r2SCAN+U gives Mo2O5 (Cccm) an energy lowering from the most stable collinear to a non-collinear spin structure of 0.0 meV per magnetic atom, an energy gain of noncollinear order at fixed geometry of 0.0 meV per magnetic atom, a noncoplanar stabilization energy relative to the most stable coplanar or collinear spin configuration of 0.0 meV per magnetic atom, a stabilization energy of the most stable spin configuration found, collinear or not, relative to the trial's own configuration of 0.0 meV per magnetic atom, a net magnetic moment per magnetic atom with unconstrained spin directions of 0.00 μB and a net magnetization μ₀M with unconstrained spin directions of 0.00 T.
r2SCAN+DMFT at 600 K with a fixed double counting gives Ta4Nb2Fe7H3 (R32) (double counting: fixed, bands: r2scan, kelvin: 600) a magnetic-ion PDOS normalized to the total DOS at the poorer DMFT gap edge (0 when the gap is absent or determined by a wide band) of 0.00 %.
r2SCAN+U predicts that V3(PO4)2 (Cmce) has a formation energy from the elements of -2.4 eV per atom.
DFT (r2SCAN) predicts that Pd3H2 (R-3c) has a shear modulus G of 35 GPa and a Young's modulus E of 96 GPa.
DFT (r2SCAN) predicts that the (2 0 1) face of Fe5Si3 (Pbam) has an E_surf of 1.7 J m⁻².
r2SCAN+rVV10 gives MnRh3Sb4 (Pm) a volume per atom of 19 Å³ per atom.
hybrid DFT (HSE06) gives GaAsSe (Pbam) a calculated E_g^dir of 2.08 eV.
DFT (r2SCAN) gives VPO5 (Pmmn) (no spin) a volume per atom of 12 Å³ per atom. In experiments on VPO5 (Pnma), the volume is 11.87 Å³/atom (diffraction).
r2SCAN+rVV10 gives WRh3As5 (Pm) a magnetic moment of 0.0 μB per atom.
the learned potential PET-MAD, at its own relaxed structure and not DFT's gives CuNbO3 (P-1) a MLIP-relaxed volume of 13.44 Å³ per atom, a MLFF-predicted E_form after MLFF relaxation of -2.137 eV per atom and a ML-potential decomposition energy (negative if stable, all structures relaxed with the same potential) of 28 meV per atom. Measurements on CuNbO3 (C2/m) find a volume of 13.54 Å³/atom (diffraction).
r2SCAN+U+V (U and V by linear response) predicts that Cu2O(NO3)F (Fdd2) (element: Cu) has a maximum atomic moment m_max within r²SCAN+U+V of 0.76 μB.
r2SCAN+rVV10 gives NiZnAsBr (R-3m) a magnetic moment of 0.0 μB per atom.